Simulation summary

According to DFT (PBEsol), Hf2AlSi2 [Immm, No. 71] ((010)-plane biaxial strain: +1.6%, cell clamped out of plane) has an electronic DOS in a window of about ±0.2 eV centered on the Fermi energy of 0.419 states/eV per atom, a total energy per atom referenced to zero strain of 9.195 meV/atom and a mean in-plane normal stress in the tension-positive convention of 5.384 GPa.
According to HSEsol, ScZrZn4Ga2 [P-6m2, No. 187] has an electronic DOS in a window of about ±0.2 eV centered on the Fermi energy of 0.372 states/eV per atom.
At the r2SCAN meta-GGA level, ScCu4Au [F-43m, No. 216] shows an electronic DOS in a window of about ±0.2 eV centered on the Fermi energy of 0.573 states/eV per atom.
According to SG4, Ti4TaCu3 [P4/mmm, No. 123] has an electronic DOS in a window of about ±0.2 eV centered on the Fermi energy of 1.313 states/eV per atom.
According to r2SCAN meta-GGA, Cu4Zn2Al [I4/mmm] has an electronic DOS in a window of about ±0.2 eV centered on the Fermi energy of 0.257 states/eV per atom.
According to DFT-LDA, BaAl5 [P6/mmm, No. 191] (with the lattice vectors of BaGa5) has an electronic DOS in a window of about ±0.2 eV centered on the Fermi energy of 0.444 states/eV per atom.
In the lab, CoNi3 (alloy, Fm-3m) shows an ordered moment of 1.9 μB (for Co, neutron diffuse scattering). At the GAM level, CoNi3 [I4/mmm, No. 139] shows an electronic DOS in a window of about ±0.2 eV centered on the Fermi energy of 1.462 states/eV per atom, a mean carrier speed at the Fermi energy of 2.310 10⁵ m/s, a spin polarization near the Fermi level of -80.06 % and a maximum atom-resolved spin moment of 1.958 Bohr magnetons.
At the SCAN level, PbSi7 [Cmm2] shows an electronic DOS in a window of about ±0.2 eV centered on the Fermi energy of 0.067 states/eV per atom.
At the r²SCAN+rVV10 level, AlNiP [I4/mmm, No. 139] shows an electronic DOS in a window of about ±0.2 eV centered on the Fermi energy of 0.385 states/eV per atom.
At the HSE12+SOC level, CuSiAsTe [R3m, No. 160] shows an electronic DOS in a window of about ±0.2 eV centered on the Fermi energy of 0.115 states/eV per atom.
According to DFT-LDA, AgYAl [P63/mmc, No. 194] (with the lattice vectors of MgYAl) has an electronic DOS in a window of about ±0.2 eV centered on the Fermi energy of 0.659 states/eV per atom.
According to DFT (PBEsol), α-Sr2VO4 (ε_biax = +1% in the (001) plane) has an electronic DOS in a window of about ±0.2 eV centered on the Fermi energy of 0.362 states/eV per atom, a spin polarization near the Fermi level of 83.33 %, a maximum atom-resolved spin moment of 0.635 Bohr magnetons, a total energy per atom referenced to zero strain of 2.400 meV/atom and a mean in-plane normal stress in the tension-positive convention of 2.727 GPa.
At the r2SCAN meta-GGA level, VMo5Ge2 [P-4m2, No. 115] shows an electronic DOS in a window of about ±0.2 eV centered on the Fermi energy of 0.512 states/eV per atom.
According to DFT (PBEsol), Y3CuSi2Al3 [P-62m, No. 189] (with the lattice vectors of Y3CuGa2Al3) has an electronic DOS in a window of about ±0.2 eV centered on the Fermi energy of 0.483 states/eV per atom.
According to TASK, BaCd3Te4 [P4/mmm] has an electronic DOS in a window of about ±0.2 eV centered on the Fermi energy of 0.341 states/eV per atom.
At the DFT (PBEsol) level, MoZn [P21/m, No. 11] shows an electronic DOS in a window of about ±0.2 eV centered on the Fermi energy of 0.446 states/eV per atom, a mean carrier speed at the Fermi energy of 4.221 10⁵ m/s, an unscreened plasma energy averaged over polarisation directions of 4.351 eV and a bulk resistivity × MFP, directional mean of 14.06 10⁻¹⁶ Ω m².